Simulation summary

compound	space group	system	theory	remark	result	experimental value
γ-AlH3	-	-	HSE06@PBE	-	calculated E_g^dir 4.447 eV	AlH3 (R-3c): optical gap 3.72 eV (powder, UV-vis diffuse reflectance absorption edge)
Ag	R-3m, no. 166	(0001) surface plane, 21.0 Å thick film	MEAM (force field)	-	γ_surf 0.8 J m-2	Ag (Fm-3m): mean surface energy 1.13 J/m² (solid-vapor interface)
Co2AgCu	Cm, no. 8	-	r²SCAN	doubtful: it includes the strain energy of another functional's geometry	ΔH_f 0.3 eV atom⁻¹	-
chalcopyrite ZnSnP2	-	(1 1 0) surface plane, 4.0 Å thick film	PBE0@PBE	-	calculated E_g^dir 2.918 eV	bulk ZnSnP2 (chalcopyrite, I-42d): band gap 1.64 eV (photoelectrochemical measurement)
PtCu3	P2/m, no. 10	(1 0 0) surface plane, 12.6 Å thick film	r²SCAN	-	vacuum work function 4.9 eV	-
MgPb	C2/m, no. 12	(1 0 0) surface plane, 16.4 Å thick film	LDA	-	vacuum work function 3.9 eV	-
HfMoN2	P-6m2, no. 187	-	PET-OMat-S (machine-learned potential)	-	elastic modulus C44 171.2 GPa; Hill-averaged Poisson ratio 0.247; polycrystalline longitudinal elastic wave velocity v_l 6.856 km/s; isotropic aggregate V_S 3.976 km/s; Θ_D (elastic) 592.0 K	-
ordered TiSi0.5Ge0.5	C2/m, no. 12	-	PBE	-	minimum interatomic distance 2.588 Å	-
KCaCO3F	P-6m2	-	SevenNet-0 (machine-learned potential)	-	V/N 15 Å^3/atom	volume 14.34 Å³/atom (295 K, diffraction)
Heusler VFe2Al	-	(1 1 0) surface plane, 8.0 Å thick film	RPBE	doubtful	average DOS within approximately ±0.2 eV of the Fermi level 0.965 states/eV per atom	-
ordered Mg0.5Cd0.5Te	P3m1, no. 156	Cl replacing Te (next to 3 Cd and 1 Mg), on 1 of 18 sublattice sites	PBE	-	a-axis length 4.649 Å; c-axis lattice parameter 7.572 Å; doped-site bond distance d_avg, averaged over the 4 nearest neighbours 2.870 Å; ΔV_atom/V_atom 0.189 %	-
ordered Cd0.5Zn0.5Se	P3m1, no. 156	(11-20) surface plane, 8.3 Å thick film	PW91	-	calculated E_g^dir 1.812 eV	bulk Cd0.5Zn0.5Se (alloy, F-43m): band gap 2.1 eV (experimental value quoted from Adachi's 2009 compilation)
SrAg2Hg	Cmcm, no. 63	(0 0 1) surface plane, 15.1 Å thick film	PBE	-	γ_surf 0.6 J m-2	-
ordered W0.5Mo0.5O3	Pmn2_1, no. 31	freestanding sheet, 2 monolayers	LDA	-	calculated electronic band gap 1.1 eV	-
Al3AsPSb	C222_1, no. 20	-	PET-OMat-S (machine-learned potential)	-	polycrystalline longitudinal elastic wave velocity v_l 5.679 km/s; isotropic aggregate V_S 3.209 km/s; Θ_D (elastic) 365.3 K	-
antifluorite Mg2Ge	Fm-3m	As substituting for Ge, 1 in 8	MACE-MPA-0 (machine-learned potential)	-	substitution energy E_sub -0.7 eV	-
ordered Mg0.5Cd0.5S	R3m, no. 160	-	r²SCAN	-	a-axis length 4.080 Å; c-axis lattice parameter 19.96 Å; volumetric mass density 3.476 g/cc; average distance from each atom to its closest neighbor 2.471 Å; minimum interatomic distance 2.442 Å	-
Ge2Sb2Te5	Cm, no. 8	(0 1 0) surface plane, 12.0 Å thick film	r²SCAN+rVV10	-	calculated E_g^dir 0.698 eV	bulk Ge2Sb2Te5 (alloy, P-3m1): optical gap 0.5 eV (optical absorption edge)
β-Sn	I41/amd	(110) surface, 16.5 Å film	PBEsol	-	average distance from each atom to its closest neighbor 2.991 Å; distance between the top and bottom atomic planes of the slab 14.43 Å; minimum interatomic distance 2.964 Å	-
LaNbO4	I4_1/a, no. 88	(0 0 1) surface plane, 11.7 Å thick film	LDA	-	calculated electronic band gap 3.8 eV	LaNbO4 (C2/c): optical gap 4.35 eV (from a fit that allows for excitons, at an unstated temperature, by diffuse reflectance, on a powder)
Ca3Cu2O4Cl2	I4/mmm	neutral O vacancy, 44-atom cell	r²SCAN	-	largest displacement magnitude among host-lattice atoms 0.152 Å	-
C	Ia-3, no. 206	Sn on a lattice site, on 1 of 32 sublattice sites	HSE06@PBE	-	calculated max. energy gap near E_F 2.567 eV; calculated HOMO-LUMO gap 2.567 eV	undoped C (diamond, Fd-3m): band gap 5.6 eV (0 K)
alpha-Al2O3	-	-	PBEsol	-	calculated max. energy gap near E_F 5.989 eV; calculated HOMO-LUMO gap 5.989 eV	band gap 8.7 eV (α, single crystal)
CdHgZn3S5	R3m, no. 160	(11-20) surface plane, 5.9 Å thick film	PBEsol	-	electron affinity χ 4.1 eV	-
Al3GaAs4	P-43m	-	PBEsol	-	volumetric mass density 4.087 g/cc; average distance from each atom to its closest neighbor 2.458 Å; a-axis length 5.677 Å; average bond length from As to its 4 closest atoms 2.458 Å	-
Sb4SSe3Te2	P1	neutral Te-on-Se antisite (site 1 of 3), 30-atom cell	rev-vdW-DF2	-	calculated max. energy gap near E_F 0.270 eV; calculated HOMO-LUMO gap 0.270 eV	-
Sn2MgO3	Cmme, no. 67	freestanding sheet, 2 monolayers	rev-vdW-DF2	-	calculated E_g^dir 0.832 eV	-
In2GaAl3N6	Cm, no. 8	-	PBE	-	calculated max. energy gap near E_F 1.574 eV; calculated HOMO-LUMO gap 1.574 eV	-
GeSSe	P3m1, no. 156	-	r²SCAN+D3(BJ)	-	a-axis length 3.501 Å; c-axis lattice parameter 5.985 Å	-
AgTlTe	Pnma, no. 62	(0 1 0) surface plane, 7.4 Å thick film	HSE06@PBE	-	calculated E_g^dir 1.655 eV	-
NiBr2	R-3m	sheet, 3 layers	LDA	-	cleavage energy E_cl 0.2 J m-2	-
Ga2NAs	P3m1	-	PET-OMat-S (machine-learned potential)	-	V/N 17 Å^3/atom	-